{"formula": "Li₂RuGa₃", "sg": "R-3m", "xc": "r²SCAN", "computed band gap [eV]": 0.00}
{"formula": "bismuth orthoniobate", "sg": "Cmc2₁", "case": "-1% biaxial strain in the (001) plane", "xc": "PBEsol0", "computed band gap [eV]": 4.36, "observed": "unstrained BiNbO4 (phase not stated): band gap 2.6 eV"}
{"formula": "MgAg₂Al₂", "sg": "C2/m", "case": "+3.6% biaxial strain in the (001) plane, other dimensions held", "xc": "r2SCAN+SOC", "computed band gap [eV]": 0.00}
{"formula": "Ti₃CoPt₂Ge₃", "sg": "R32", "xc": "HSE06", "computed band gap [eV]": 0.00}
{"formula": "ordered WGe₀.₅Si₁.₅", "sg": "P4/mmm", "xc": "HSE06", "computed band gap [eV]": 0.00}
{"formula": "α-PbO2-type germanium oxide", "case": "+3% shear strain between [010] and [100]", "xc": "PBEsol+D3(BJ)", "computed band gap [eV]": 2.02, "observed": "unstrained GeO2 (rutile, P42/mnm): band gap 4.68 eV (10 K, optical absorption)"}
{"formula": "gold", "sg": "R-3m", "xc": "HISS+SOC", "computed band gap [eV]": 0.00, "observed": "Au (Fm-3m): band gap 0 eV (a metal, no gap)"}
{"formula": "HfOsIrAl", "sg": "F-43m", "case": "on the lattice of TiOsIrAl", "xc": "B3LYP", "computed band gap [eV]": 1.42}
{"formula": "In₅N₂P₂As", "sg": "R3m", "case": "+1.6% biaxial strain in the (0001) plane", "xc": "rev-vdW-DF2", "computed band gap [eV]": 0.00}
{"formula": "Cd₆S₃SeTe₂", "sg": "P3m1", "xc": "M05-2X", "computed band gap [eV]": 2.94}
{"formula": "CuAgCoBr₄", "sg": "I-4", "xc": "PBE0", "computed band gap [eV]": 3.79}
{"formula": "fluorite calcium difluoride", "case": "+0.75% uniaxial strain along [110]", "xc": "HSE06", "computed band gap [eV]": 9.41, "observed": "unstrained CaF2 (Fm-3m): band gap 11.8 eV (indirect)"}
{"formula": "niobium monoselenide", "sg": "P6₃/mmc", "case": "on the lattice of NbS", "xc": "HSE06", "computed band gap [eV]": 0.00}
{"formula": "Co₂HfGa", "sg": "P4/mmm", "xc": "HSE06", "computed band gap [eV]": 0.00}
{"formula": "D022 VNi3", "sg": "I4/mmm", "xc": "AM05", "computed band gap [eV]": 0.00}
{"formula": "tin tetrahydride", "sg": "C2/c", "xc": "rVV10", "computed band gap [eV]": 4.40}
{"formula": "ordered SrI₀.₅Br₁.₅", "sg": "P-4m2", "case": "on the lattice of Ba2IBr3", "xc": "AM05", "computed band gap [eV]": 3.41}
{"formula": "SnHgSe2", "sg": "P63mc", "xc": "sX-LDA", "computed band gap [eV]": 0.58}
{"formula": "Li₂Ca₂AsP", "sg": "P-4m2", "xc": "B3PW91", "computed band gap [eV]": 2.94}
{"formula": "ScCuPb", "sg": "F-43m", "xc": "HSE06", "computed band gap [eV]": 0.00}
{"formula": "CuIr₃", "sg": "Cmmm", "xc": "TASK", "computed band gap [eV]": 0.00}
{"formula": "Be2ZnCdSe4", "sg": "Pc", "xc": "B3LYP", "computed band gap [eV]": 3.58}
{"formula": "L12 TiCo₃", "case": "-2.4% biaxial strain in the (110) plane", "xc": "PBEsol", "computed band gap [eV]": 0.00}
{"formula": "Ag₂CdSiSSe₃", "sg": "Cm", "xc": "PBEsol", "computed band gap [eV]": 0.42}